Calculated properties

## fergusonite lutetium orthotantalate [C2/c]
DFT-PBE results
harmonic average of the effective mass of holes over crystal directions: 1.918 mₑ

## HfN (hafnium(III) nitride) [P6_3/mmc]
DFT-PBEsol results
electronic density of states near the Fermi level (within about 0.4 eV): 0.259 states/eV per atom

## CoNiSi4 [P4/mmm]
DFT-PBE results
remark: doubtful: it includes the strain energy of another functional's geometry
heat of formation: -0.4 eV per atom

## ordered In0.5Ga0.5S, free-standing 2D crystal, bilayer, 180° twist, S on top of S
BLYP+D3 results
remark: doubtful
EA: 4.4 eV

## HfTiTaNbN4 [P2], superlattice period 2 + 2
DFT-PBE results
average volume per atom: 11 A^3/atom

## ordered In0.5Ga0.5O, free-standing 2D crystal, bilayer, one layer rotated by 180°, O at the hollow site
PBE+D3(BJ) results
interlayer binding energy of the bilayer: 0.317 J/m^2

## Zn4TeSSe2 [P3m1], 3 + 3 superlattice
DFT (LDA) results
effective mass of electrons: 0.11 mₑ

## Cu2NiSn [Cmcm]
DFT-PBEsol results
remark: doubtful: it includes the strain energy of another functional's geometry
heat of formation: -0.1 eV per atom
experimental value: Cu2NiSn (alloy, Fm-3m): formation enthalpy -56.39 kJ/mol, or -0.1461 eV/atom (298 K, tin solution drop calorimetry)

## ZrNBr (zirconium nitride bromide), free-standing 2D crystal, bilayer, 180° twist, Br on top of N
DFT (LDA) results
EA: 4.9 eV

## GaSe (gallium monoselenide), free-standing 2D crystal, two monolayers in the same orientation, selenium above selenium
LAK results
EA: 3.4 eV

## SnSSe, free-standing 2D crystal
PET-OMAD-S+D3(BJ) (machine-learned potential) results
heat of formation: -0.3 eV per atom

## BN (boron nitride), free-standing 2D crystal
hybrid DFT (HSE06) results
remark: doubtful: the step to a band edge, which was taken from another method's bands, may not hold here
calculated electronic band gap: 5.6 eV

## MgCdZn2O4 [P-4m2], superlattice period 1 + 1
DFT-PBEsol results
remark: doubtful: it includes the strain energy of another functional's geometry
heat of formation: -1.6 eV per atom

## SiMoN2 [P6_3/mmc]
DFT-PBEsol results
crystal density: 7.102 g/cc
mean nearest-neighbour (NN) spacing: 2.040 Å
unit-cell edge length a: 2.718 Å
lattice constant c: 11.11 Å
average nearest-neighbor distance around Si (CN = 6): 1.979 Å

## In2GaSe4, sheet
DFT (LDA) results
electronic density of states near the Fermi level (within about 0.2 eV): 0.437 states/eV per atom

## CoO2 (cobalt(IV) oxide), free-standing 2D crystal
LDA+U results
EA: 7.7 eV